| Crystal | Space group | Case | Functional | Remark | Result | experiment |
|---|---|---|---|---|---|---|
| rhombohedral PbGe$_4$Se$_3$Te$_2$ | R3m | - | PET-OMAD-S (machine-learned potential) | - | shear modulus (VRH average) 11.54 GPa; Young's modulus (Voigt–Reuss–Hill average) 31.52 GPa; elastic constant C$_{11}$ 84.27 GPa; elastic constant C$_{12}$ 22.38 GPa; elastic constant C$_{13}$ 28.25 GPa; elastic constant C$_{33}$ 42.02 GPa | - |
| orthorhombic HfFeH$_2$ | Cmmm | - | MACE-MPA-0 (machine-learned potential) | - | shear modulus (VRH average) 57.17 GPa; Young's modulus (Voigt–Reuss–Hill average) 155.9 GPa; polycrystalline Poisson's ratio ν (Hill average) 0.364; polycrystalline longitudinal sound velocity 4.881 km/s; speed of sound (shear waves, polycrystal) 2.257 km/s; Θ$_D$ (elastic) 367.4 K | - |
| MnFePd2 | Pmmm | - | PET-OMat-S (machine-learned potential) | - | shear modulus (VRH average) 102.9 GPa; Young's modulus (Voigt–Reuss–Hill average) 251.5 GPa; max. Γ phonon freq. (computed cell) 284.5 cm^-1 | - |
| orthorhombic WCo$_7$ | Pmm2 | - | MACE-MPA-0 (machine-learned potential) | - | shear modulus (VRH average) 90.77 GPa; Young's modulus (Voigt–Reuss–Hill average) 239.1 GPa; polycrystalline Poisson's ratio ν (Hill average) 0.317; polycrystalline longitudinal sound velocity 5.582 km/s; speed of sound (shear waves, polycrystal) 2.890 km/s; Θ$_D$ (elastic) 428.1 K | - |
| trigonal ordered HgS$_{0.75}$Se$_{0.25}$ | P3m1 | - | Stillinger-Weber (force field) | - | shear modulus (VRH average) 22.69 GPa; Young's modulus (Voigt–Reuss–Hill average) 60.85 GPa; elastic constant C$_{11}$ 96.06 GPa; elastic constant C$_{12}$ 50.38 GPa; elastic constant C$_{13}$ 45.43 GPa; elastic constant C$_{33}$ 100.3 GPa | - |
| rhombohedral ordered In$_{0.5}$Ga$_{0.5}$Se | R3m | - | LDA | - | shear modulus (VRH average) 18.03 GPa; Young's modulus (Voigt–Reuss–Hill average) 45.18 GPa; elastic constant C$_{11}$ 84.78 GPa; elastic constant C$_{12}$ 25.04 GPa; elastic constant C$_{13}$ 13.40 GPa; elastic constant C$_{33}$ 33.48 GPa | - |
| orthorhombic RuNbO$_4$ | Cmmm | - | MACE-MPA-0 (machine-learned potential) | - | shear modulus (VRH average) 58.82 GPa; Young's modulus (Voigt–Reuss–Hill average) 160.9 GPa; polycrystalline Poisson's ratio ν (Hill average) 0.368; polycrystalline longitudinal sound velocity 6.782 km/s; speed of sound (shear waves, polycrystal) 3.100 km/s; Θ$_D$ (elastic) 458.7 K | - |
| orthorhombic Fe$_2$Pt$_3$PdNi$_2$ | Pmm2 | - | EAM (force field) | - | shear modulus (VRH average) 57.10 GPa; Young's modulus (Voigt–Reuss–Hill average) 156.8 GPa; polycrystalline Poisson's ratio ν (Hill average) 0.373; polycrystalline longitudinal sound velocity 4.347 km/s; speed of sound (shear waves, polycrystal) 1.955 km/s; Θ$_D$ (elastic) 280.7 K | - |
| rock-salt YS | Fm-3m | - | PET-OMat-S (machine-learned potential) | - | shear modulus (VRH average) 27.66 GPa; Young's modulus (Voigt–Reuss–Hill average) 75.44 GPa; elastic constant C$_{11}$ 216.4 GPa; elastic constant C$_{12}$ 30.32 GPa; elastic constant C$_{44}$ 8.33 GPa | shear modulus = 48.88 GPa (NaCl type, polycrystal), Young's modulus = 125.5 GPa (single crystal, isotropic average of ultrasonic single-crystal elastic constants), C11 = 250 GPa, C12 = 20 GPa, C44 = 30 GPa |
| rhombohedral W$_4$CoNi | R$\bar{3}$m | - | EAM (force field) | doubtful: it relaxed to a cell whose proportions differ from the given one's by over 8% | shear modulus (VRH average) 41.47 GPa; Young's modulus (Voigt–Reuss–Hill average) 116.5 GPa; elastic constant C$_{11}$ 256.9 GPa; elastic constant C$_{12}$ 174.8 GPa; elastic constant C$_{13}$ 176.5 GPa; elastic constant C$_{33}$ 256.8 GPa | - |
| CuPt-ordered Ga$_{0.5}$Al$_{0.5}$As | R3m | - | PBEsol | - | shear modulus (VRH average) 41.17 GPa; Young's modulus (Voigt–Reuss–Hill average) 103.4 GPa | - |
| HgZnSe2 | R3m | - | PBE+D3(BJ) | doubtful | shear modulus (VRH average) 17.42 GPa; Young's modulus (Voigt–Reuss–Hill average) 47.23 GPa; elastic constant C$_{11}$ 78.09 GPa; elastic constant C$_{12}$ 40.69 GPa; elastic constant C$_{13}$ 38.69 GPa; elastic constant C$_{33}$ 99.23 GPa | - |
| cubic IrCoAl$_2$ | Fm$\bar{3}$m | - | PET-OMat-S (machine-learned potential) | - | shear modulus (VRH average) 88.95 GPa; Young's modulus (Voigt–Reuss–Hill average) 232.4 GPa; elastic constant C$_{11}$ 274.9 GPa; elastic constant C$_{12}$ 162.7 GPa; elastic constant C$_{44}$ 121.2 GPa; polycrystalline Poisson's ratio ν (Hill average) 0.306 | - |
| HfSi3C3Sn | Cm | - | PET-OMat-S (machine-learned potential) | - | shear modulus (VRH average) 61.43 GPa; Young's modulus (Voigt–Reuss–Hill average) 151.9 GPa; polycrystalline Poisson's ratio ν (Hill average) 0.236; polycrystalline longitudinal sound velocity 5.496 km/s; speed of sound (shear waves, polycrystal) 3.230 km/s; Θ$_D$ (elastic) 434.9 K | - |
| rhombohedral Al$_2$NP | R3m | - | PET-OMat-S+D3(BJ) (machine-learned potential) | - | shear modulus (VRH average) 61.23 GPa; Young's modulus (Voigt–Reuss–Hill average) 156.3 GPa; elastic constant C$_{11}$ 194.8 GPa; elastic constant C$_{12}$ 54.25 GPa; elastic constant C$_{13}$ 73.59 GPa; elastic constant C$_{33}$ 276.2 GPa | - |
| orthorhombic ordered WSe$_{1.5}$Te$_{0.5}$ | Imm2 | - | PET-MAD-S 1.6+D3(BJ) (machine-learned potential) | - | shear modulus (VRH average) 27.91 GPa; Young's modulus (Voigt–Reuss–Hill average) 68.70 GPa; polycrystalline Poisson's ratio ν (Hill average) 0.231 | - |
| tetragonal Tl$_6$Sb$_5$Bi | P$\bar{4}$m2 | on the lattice of In6Sb5Bi | PET-OMAD-S (machine-learned potential) | - | shear modulus (VRH average) 15.40 GPa; Young's modulus (Voigt–Reuss–Hill average) 41.80 GPa; elastic constant C$_{11}$ 71.89 GPa; elastic constant C$_{12}$ 31.82 GPa; elastic constant C$_{13}$ 42.94 GPa; elastic constant C$_{33}$ 60.53 GPa | - |
| Bi3AlO6 | R3 | - | SevenNet-0 (machine-learned potential) | - | shear modulus (VRH average) 15.87 GPa; Young's modulus (Voigt–Reuss–Hill average) 44.75 GPa; elastic constant C$_{11}$ 149.0 GPa; elastic constant C$_{12}$ 119.4 GPa; elastic constant C$_{13}$ 55.25 GPa; elastic constant C$_{33}$ 78.23 GPa | - |
| YScN2 | C2/m | - | PET-OMat-S (machine-learned potential) | - | shear modulus (VRH average) 126.9 GPa; Young's modulus (Voigt–Reuss–Hill average) 303.7 GPa; max. Γ phonon freq. (computed cell) 593.3 cm^-1; energy per atom referenced to the Cm atomic arrangement -3.749 meV atom⁻¹; polycrystalline Poisson's ratio ν (Hill average) 0.196; polycrystalline longitudinal sound velocity 8.116 km/s | - |
| KHfPBr2 | P-6m2 | - | PET-MAD-S 1.6 (machine-learned potential) | - | shear modulus (VRH average) 10.57 GPa; Young's modulus (Voigt–Reuss–Hill average) 29.24 GPa; elastic constant C$_{11}$ 66.51 GPa; elastic constant C$_{12}$ 61.09 GPa; elastic constant C$_{13}$ 16.46 GPa; elastic constant C$_{33}$ 66.35 GPa | - |
| MnFe4 | I4/mmm | - | PET-OMat-S (machine-learned potential) | - | shear modulus (VRH average) 54.49 GPa; Young's modulus (Voigt–Reuss–Hill average) 127.3 GPa; elastic constant C$_{11}$ 247.3 GPa; elastic constant C$_{12}$ -35.01 GPa; elastic constant C$_{13}$ 40.36 GPa; elastic constant C$_{33}$ 60.66 GPa | - |
| orthorhombic In$_2$B$_3$N$_4$P | Imm2 | - | PET-OMat-S+D3(BJ) (machine-learned potential) | - | shear modulus (VRH average) 89.22 GPa; Young's modulus (Voigt–Reuss–Hill average) 231.9 GPa; polycrystalline Poisson's ratio ν (Hill average) 0.299; polycrystalline longitudinal sound velocity 7.466 km/s; speed of sound (shear waves, polycrystal) 3.995 km/s; Θ$_D$ (elastic) 609.2 K | - |
| hexagonal MoPb$_2$ | P6$_2$22 | - | r2SCAN | - | shear modulus (VRH average) 44.83 GPa; Young's modulus (Voigt–Reuss–Hill average) 117.0 GPa; elastic constant C$_{11}$ 141.0 GPa; elastic constant C$_{12}$ 61.90 GPa; elastic constant C$_{13}$ 76.89 GPa; elastic constant C$_{33}$ 210.0 GPa | - |
| orthorhombic Ga$_3$AlP$_3$Sb | Amm2 | - | PET-MAD-S 1.6 (machine-learned potential) | - | shear modulus (VRH average) 40.33 GPa; Young's modulus (Voigt–Reuss–Hill average) 101.2 GPa; polycrystalline Poisson's ratio ν (Hill average) 0.254; theoretical Vickers hardness (H$_v$, empirical model) 6.089 GPa; polycrystalline longitudinal sound velocity 5.412 km/s; speed of sound (shear waves, polycrystal) 3.107 km/s | - |